vdW-DF3-opt1 run on Sc₃ZnC (space group P6₃/m, hexagonal), lattice fixed to that of Sc₃ZnO finished: density of states N(E) averaged over approximately EF ± 0.2 eV = 0.702 states/eV per atom
DFT-PBEsol run on Sr₂IrPtN₂ (space group Pmmm, orthorhombic) finished: lowest Γ-point phonon frequency excluding acoustic modes (imaginary reported as negative) = 62.59 cm^-1, electron-phonon coupling constant λ = 0.105, electron mean free path at 300 K = 36.12 nm
DFT (r2SCAN) run on NbCuNi₆ (space group Cmmm, orthorhombic) finished: theoretical density = 9.269 g cm⁻³, ⟨dNN⟩ = 2.490 Å, lattice constant a = 5.103 Å, lattice constant b = 6.996 Å, lattice parameter c = 5.105 Å, Nb–neighbour distance averaged over the 12 closest atoms = 2.541 Å
OFR2 run on Mn₃N (space group P6₃22, hexagonal) (remark: not the ground state) finished: density of states N(E) averaged over approximately EF ± 0.2 eV = 1.087 states/eV per atom, electron spin polarization in an energy window around EF = 22.56 %, maximum site-projected spin moment = 1.357 Bohr magnetons
hybrid DFT (HSE06) run on YAu4Sn (space group P6/mmm) finished: ΔHf = -0.46 eV atom⁻¹
DFT (r2SCAN) run on NbIrCo4 (space group F-43m) finished: lattice constant a = 6.674 Å, theoretical density = 11.64 g cm⁻³, ⟨dNN⟩ = 2.491 Å
rev-vdW-DF2 run on SrPb₂Te₃ (space group P-3m1, trigonal) finished: Debye temperature derived from elastic moduli = 184.9 K
DD-r2SCANH run on Li₂HfCl₆ (space group R-3, rhombohedral), -2% strain applied along the [11-20] axis finished: calculated min. direct gap = 7.492 eV
hybrid DFT (HSE06) run on WPt5 (space group P-62m) (remark: without LO-TO splitting) finished: highest-frequency Γ mode without LO–TO splitting = 188 cm^-1
DFT-PBEsol run on HfInZn (space group P4/nmm, tetragonal) finished: lowest Γ-point phonon frequency excluding acoustic modes (imaginary reported as negative) = 32.94 cm^-1
DFT (r2SCAN) run on TiNbGe (space group Pmm2, orthorhombic) finished: electron-phonon coupling constant λ = 0.277, electron mean free path at 300 K = 6.377 nm
hybrid DFT (HSE06) run on CdCN₂ (space group R-3m, rhombohedral), (11-20) biaxial strain, ε∥ = +3%, ε⊥ = 0 finished: calculated min. direct gap = 3.442 eV
MS0 run on TaRu₃AlZn (space group I4/mmm, tetragonal) finished: volume per atom = 14.1 Å3/atom
DFT-PBEsol run on Tl₂HSBr (space group P2₁/m, monoclinic) finished: mean clamped-ion dielectric constant = 7.139, isotropically averaged refractive index n(λ → ∞) = 2.672
hybrid DFT (HSE06) run on Al₂O₃ (space group R3m, rhombohedral), (10-10)-plane biaxial strain: -1.2% finished: volume per atom = 8.9 Å3/atom [lab value: unstrained Al2O3 (R-3c): volume = 8.50 Å³/atom (diffraction)]
DFT (r2SCAN) run on Zr₄PtAu (space group P4/mmm, tetragonal) finished: lattice constant a = 3.345 Å, lattice parameter c = 11.03 Å, theoretical density = 10.19 g cm⁻³, ⟨dNN⟩ = 2.936 Å, Au–neighbour distance averaged over the 12 closest atoms = 3.105 Å
DFT (r2SCAN) run on Ti2As (space group P-62m) (remark: doubtful) finished: ab-plane electron-phonon resistivity at 300 K = 229.3 uOhm cm, phonon resistivity ρph parallel to c at T = 300 K = 371.4 uOhm cm, electron-phonon coupling constant λ = 1.009, electron mean free path at 300 K = 1.216 nm
DFT-PBEsol run on SrGa₂Al₄ (space group Cmmm, orthorhombic) finished: lowest Γ-point phonon frequency excluding acoustic modes (imaginary reported as negative) = 85.68 cm^-1
DFT (LDA) run on CuHf3N4 (space group Pm-3m) finished: volume per atom = 10.8 Å3/atom
DFT (r2SCAN) run on Ba2LaFeO6 (space group Fm-3m), on the lattice of Ba2ScFeO6 finished: maximum site-projected spin moment = 2.422 Bohr magnetons
DFT (r2SCAN) run on MAX-phase Ti₂GeC finished: volume per atom = 13.3 Å3/atom
HISS run on SrGeF (space group R-3m, rhombohedral) finished: calculated min. direct gap = 1.342 eV
hybrid DFT (HSE06) run on BaInAl (space group I4/mmm) finished: c33 = 45.27 GPa, c44 = 18.48 GPa, Hill-averaged Poisson ratio = 0.206, speed of sound (longitudinal, polycrystalline) = 3.240 km/s, transverse sound velocity vt of the polycrystalline aggregate = 1.971 km/s, Debye temperature derived from elastic moduli = 204.6 K
DFT (r2SCAN) run on Li₇TaO₆ (space group R3, rhombohedral), (11-20)-plane biaxial strain: -0.75% finished: energy difference ΔE with respect to the unstrained lattice = 0.643 meV/atom, ⟨σ∥⟩ (tension positive) = -1.508 GPa
BEEF-vdW run on BaCdO2 (space group P3121) finished: volume per atom = 20.7 Å3/atom [lab value: BaCdO2 (Pnma): volume = 16.86 Å³/atom (diffraction)]
DFT (LDA) run on Zr3PtSe8 (space group P-3m1) finished: density of states N(E) averaged over approximately EF ± 0.4 eV = 0.182 states/eV per atom
hybrid DFT (HSE06) run on WRu₃AlGa (space group I4/mmm, tetragonal) finished: calculated band gap = 0.00 eV
DFT (LDA) run on AgAuS2 (space group C2/m) (remark: without LO-TO splitting) finished: highest-frequency Γ mode without LO–TO splitting = 320 cm^-1
DFT-PBEsol run on Cu₂ZnI₄ (space group I-42m, tetragonal), +2% [100] uniaxial strain, lateral dimensions fixed (remark: without LO-TO splitting) finished: highest-frequency Γ mode without LO–TO splitting = 173 cm^-1
BEEF-vdW run on Ni2AuCd (space group P4/mmm) finished: density of states N(E) averaged over approximately EF ± 0.2 eV = 0.963 states/eV per atom, mean carrier speed at the Fermi energy = 2.820 10⁵ m/s
DFT (r2SCAN) run on LiCaZnF₆ (space group P312, trigonal) finished: volume per atom = 12.2 Å3/atom
AM05 run on SrAuAs (space group P-6m2, hexagonal), lattice fixed to that of SrAuP finished: lowest Γ-point phonon frequency excluding acoustic modes (imaginary reported as negative) = 25.06 cm^-1